Calculated properties

PET-OMAD-S (machine-learned potential) predicts that CrVO4-type InPO4 has a bulk elastic modulus of 91 GPa. As measured, InPO4 (Cmcm) has a bulk modulus of 97 GPa (powder, synchrotron XRD in a diamond anvil cell). r²SCAN gives B2 RuAl [Pm-3m] a bulk elastic modulus of 223 GPa. Experiment gives it a bulk modulus of 208 GPa (polycrystal, experimental column of Table 8). PET-MAD-S 1.6 (machine-learned potential) predicts that rhombohedral SrCaF2 [R-3m] has a bulk elastic modulus of 47 GPa. PET-MAD-S 1.6 (machine-learned potential) predicts that rhombohedral Rb3SbF6 [R3] has a bulk elastic modulus of 26 GPa. PET-OMat-S (machine-learned potential) gives trigonal Ta5ZrCN2 [P3m1] a bulk elastic modulus of 227 GPa. rVV10 gives monoclinic Ge4F4I3Br [Cm] a bulk elastic modulus of 17 GPa. HSE06 predicts that hexagonal Zr2In [P63/mmc] has a bulk elastic modulus of 106 GPa. SevenNet-l3i5 (machine-learned potential) predicts that CaAlGeH [P3m1] has a bulk elastic modulus of 47 GPa. SevenNet-0 (machine-learned potential) predicts that trigonal Cs3FI2 [P-3m1] (remark: doubtful: it relaxed to a cell whose proportions differ from the given one's by over 8%) has a bulk elastic modulus of 14 GPa. PBEsol predicts that orthorhombic LuNi4Sn [Cmmm] has a bulk elastic modulus of 156 GPa. HSE06 gives cubic Co2ZnSn [Fm-3m] (remark: doubtful) a bulk elastic modulus of 61 GPa. PET-OMAD-S (machine-learned potential) gives monoclinic AuAgSe4 [P2/c] a bulk elastic modulus of 42 GPa.